Task: estimate the DFT (r2SCAN) result for Na₂CdS₂ in #60.
Answer: average volume per atom 23.8 Å³ per atom

Q: What does DFT (PBE) give for WRuB₄ in #187?
A: The average volume per atom is 9.3 Å³ per atom.

Q: What does r2SCAN+rVV10 give for Rb₄Bi₅Se₁₀ in #12?
A: The total magnetic moment per atom is 0.00 μB per atom.

Task: estimate the DFT (r2SCAN) result for Cs2ZnCoO4 in I-4.
Answer: maximum local moment m_max 2.94 μ_B, saturation magnetic polarisation Js 0.00 T and FM stabilisation energy against the most favourable competing order -49.5 meV per magnetic atom

Q: What does DFT (r2SCAN) give for Ni4Be2GaSi in P4/mmm?
A: The crystallographic density Dx is 7.20 g/cm³, the energy above the lowest-energy combination of other phases is 81 meV/atom, the atomisation energy per atom is 4.62 eV atom⁻¹ and the electronic density of states at the Fermi level N(EF) is 0.47 per eV per atom.

Task: estimate the DFT (PBE) result for Li₂Sr₂BN₃ in #166.
Answer: heat of formation -0.75 eV atom⁻¹

Task: estimate the G0W0 from r2SCAN result for ZrSnCl₆ in #148.
Answer: calculated smallest vertical QP gap minus fundamental QP gap (G₀W₀ without e–h interaction) 0.11 eV

Task: estimate the r2SCAN+U result for K3NiF6 in P21/c (remark: the magnetic order is undecided).
Answer: maximum local moment m_max 0.90 μ_B, saturation magnetic polarisation Js 0.07 T and FM stabilisation energy against the most favourable competing order 0.0 meV per magnetic atom

Task: estimate the r2SCAN+rVV10 result for RbAg2PS4 in I-42m.
Answer: crystallographic density Dx 4.20 g/cm³, energy above the lowest-energy combination of other phases -15 meV/atom and atomisation energy per atom 3.47 eV atom⁻¹

Task: estimate the DFT (PBE) result for MnCr₂O₆ in #136.
Answer: maximum local moment m_max 2.15 μ_B, saturation magnetic polarisation Js 0.14 T, abs((N_↑ − N_↓)/(N_↑ + N_↓)) at EF 100 % and FM stabilisation energy against the most favourable competing order -6 meV per magnetic atom

Q: What does DFT (PBE) give for La₂MgPd₂ in #127?
A: The average volume per atom is 25.3 Å³ per atom.

Q: What does DFT (r2SCAN) give for C15 ScIr₂?
A: The heat of formation is -0.81 eV atom⁻¹.
As measured, it has a formation enthalpy of -198.9 kJ/mol (powder, direct synthesis calorimetry).

Q: What does r2SCAN+D4 give for Nb₃I₈ in #156?
A: The average volume per atom is 33.5 Å³ per atom.
In experiments on Nb3I8 (R-3m), the volume is 31.62 Å³/atom (diffraction).

Task: estimate the r2SCAN+rVV10 result for K₃NaPt₂As₄ in #59.
Answer: calculated band-gap energy 0.29 eV

Q: What does r2SCAN+U give for MnCrO4 in Pc?
A: The heat of formation is -1.91 eV atom⁻¹.

Task: estimate the r2SCAN+U+rVV10 result for Cr(OH)Br₂·H₂O in #8.
Answer: heat of formation -1.17 eV atom⁻¹

Task: estimate the r2SCAN+U+rVV10 result for Rb2MnPdCl6 in P4/mmm.
Answer: heat of formation -1.62 eV atom⁻¹

Q: What does HSEsol give for CsTlCl₃ in #225?
A: The total magnetic moment per atom is 0.00 μB per atom.

Task: estimate the r2SCAN+U result for Ba2VO(AsO4)2 in P21.
Answer: heat of formation -2.41 eV atom⁻¹

Q: What does DFT (r2SCAN) give for Ca₅SiAs₂ in #40?
A: The average volume per atom is 27.0 Å³ per atom.

Task: estimate the DFT (r2SCAN) result for CuVO3 in P21/m (no spin).
Answer: crystallographic density Dx 4.74 g/cm³ and atomisation energy per atom 5.30 eV atom⁻¹

Q: What does vdW-DF-cx give for NaPb₂NbO₅ in #99?
A: The average volume per atom is 15.8 Å³ per atom.

Q: What does r2SCAN+rVV10 give for ReO₃Cl in #71?
A: The total magnetic moment per atom is 0.00 μB per atom.

Q: What does r2SCAN+rVV10 give for Mg₂PCl in #122?
A: The crystallographic density Dx is 1.94 g/cm³, the energy above the lowest-energy combination of other phases is 205 meV/atom and the atomisation energy per atom is 3.26 eV atom⁻¹.

Task: estimate the DFT (PBE) result for Bi₂MnS₄ in #2.
Answer: crystallographic density Dx 5.85 g/cm³, energy above the lowest-energy combination of other phases 16 meV/atom and atomisation energy per atom 3.45 eV atom⁻¹

Q: What does DFT (PBE) give for MoCr2Si6 in I4/mmm (no spin)?
A: The shear modulus of elasticity is 173 GPa and the E-modulus is 402 GPa.

Task: estimate the DFT (r2SCAN) result for W₃BC in #63.
Answer: compression modulus 354 GPa

Task: estimate the PBE0 result for Rb₂SrTa₂O₇ in #139.
Answer: calculated band-gap energy 4.37 eV

Task: estimate the r2SCAN+rVV10 result for Mg₃SbAs in #65.
Answer: heat of formation -0.61 eV atom⁻¹

Q: What does DFT (PBE) give for Re₃S₂Br₅ in #79 (non-spin-polarized)?
A: The heat of formation is -0.52 eV atom⁻¹.

Q: What does DFT (r2SCAN) give for Cs₄Cu₄Se₅ in #12?
A: The crystallographic density Dx is 4.98 g/cm³, the energy above the lowest-energy combination of other phases is 45 meV/atom, the atomisation energy per atom is 3.14 eV atom⁻¹ and the electronic density of states at the Fermi level N(EF) is 0.52 per eV per atom.

Q: What does hybrid DFT (HSE06) give for olivine NaMnPO₄ in #62?
A: The total magnetic moment per atom is 0.00 μB per atom.